{"formula": "Sn2ZrS6", "sg": "P-31m, no. 162", "xc": "HSE", "computed band gap [eV]": 1.42}
{"formula": "cobaltous sulfide (CoS)", "sg": "F-43m, no. 216", "xc": "r2SCANh", "energy of formation [eV/atom]": -0.73, "experiment": "CoS (α): formation enthalpy -19.8 kcal/mol (298 K)"}
{"formula": "GaNiTi", "sg": "P63/mmc, no. 194", "case": "nonmagnetic calculation", "xc": "r²SCAN", "volume [Å³/atom]": 13.6, "experiment": "GaNiTi (P-62m): volume 14.08 Å³/atom (diffraction)"}
{"formula": "Rb2TaSbO6", "sg": "C2/m", "xc": "r²SCAN", "energy of formation [eV/atom]": -2.30}
{"formula": "Cs2LiScF6", "sg": "Fm-3m", "xc": "HSE", "computed band gap [eV]": 9.14}
{"formula": "ReSrO3", "sg": "Pnma, no. 62", "xc": "r²SCAN", "lead of the best altermagnetic order over the best other [meV per magnetic atom]": 169.1, "mean altermagnetic splitting [eV]": 0.007, "largest altermagnetic splitting [eV]": 0.08}
{"formula": "MnCuRb2Cl6", "sg": "P4/mbm, no. 127", "xc": "r2SCAN+rVV10", "energy of formation [eV/atom]": -1.72}
{"formula": "anhydrous cadmium sulfate (CdSO4)", "sg": "Cmcm, no. 63", "xc": "HSE", "computed band gap [eV]": 4.99}
{"formula": "Au2CuMg3Ho3H3", "sg": "P-62m, no. 189", "xc": "r²SCAN", "remark": "4f moments left out", "net moment [μB/atom]": 0.00}
{"formula": "chalcopyrite magnesium silicon diphosphide", "xc": "LAK", "density [g/cm³]": 2.26, "energy above competing phases [meV/atom]": -103, "experiment": "density 2.3 g/cm³ (chalcopyrite, 298 K, X-ray)"}
{"formula": "SnHfCl6", "sg": "P-31c, no. 163", "xc": "r2SCAN+rVV10", "density [g/cm³]": 3.91, "energy above competing phases [meV/atom]": 17, "cohesive energy [eV/atom]": 4.05}
{"formula": "KCaBi", "sg": "Pnma", "xc": "r2SCAN+rVV10", "bulk modulus [GPa]": 24}